Simulation summary

With r2SCAN, we obtain for La2Ag6AlGa3 [P-6m2] (cell parameters taken from Sr2Ag6AlGa3) (remark: without LO-TO splitting) a top optical phonon of 262 cm-1.
Calculations on Ga7PAs4Sb2 [R3m] with HSE06 yield a calculated smallest direct gap of 0.437 eV.
With HSE06, we obtain for AuCu [Pm-3m] (remark: doubtful) a mean Fermi velocity of 15.56 10⁵ m/s.
Calculations on HfNiAg [I4mm] with PET-OMat-S (machine-learned potential) yield a bulk modulus of 132 GPa.
Calculations on EuMoCoP2 [I-4m2] (on the lattice of EuFeCoP2) with PBEsol+SOC yield a density of states within about 0.2 eV of the Fermi level of 1.229 states/eV per atom, a largest spin moment on one atom of 6.405 μB and a largest orbital moment on one atom, in size of 0.318 μB.
With HSE06, we obtain for Ti4ZnInN2 [P-6m2] an energy of formation of -1.14 eV/atom.
Measurements on CaMoO4 (I41/a) find a band gap of 4.76 eV (single crystal, optical absorption edge). Calculations on scheelite-type CaMoO4 [I41/a] with HSE06 yield a calculated band gap of 4.88 eV.
Calculations on La2PtAl3 [R-3m] (at 1 GPa) with PBEsol (remark: without LO-TO splitting) yield a top optical phonon of 326 cm-1.
With PBEsol+DMFT, we obtain for ScRhCoCd [Imm2] a largest lasting moment of a d shell in the paramagnet of 0.499 μB, a largest instantaneous moment of a d shell of 1.450 μB and a mass enhancement of the quasiparticles of 1.623.
Calculations on Rh2AgIn3 [P4/mmm] with PBEsol yield an elastic constant C33 of 128.5 GPa, an elastic constant C44 of 49.00 GPa, a Drude plasma energy (mean over directions) of 5.146 eV, a Drude plasma energy (in the basal plane) of 4.879 eV, a Drude plasma energy (along c) of 5.642 eV and a resistivity times mean free path, ρλ (mean over directions) of 13.28 10⁻¹⁶ Ω m².
With SCAN+rVV10, we obtain for MnCu4In [F-43m] a calculated band gap of 0.00 eV.
With r2SCAN+D3(BJ), we obtain for Ca8SeSTe6 [Pmm2] (remark: doubtful: it includes the strain energy of another functional's geometry) an energy of formation of -1.86 eV/atom.